Within HSE06+D3(BJ), 1T-TaSe₂ (P3̄m1) (under uniaxial strain of -1% in the [11̄00] direction) is found to have an atomic volume of 20.1 Å^3/atom. In experiments on unstrained TaSe2 (P63/mmc), the volume is 21.58 Å³/atom (diffraction).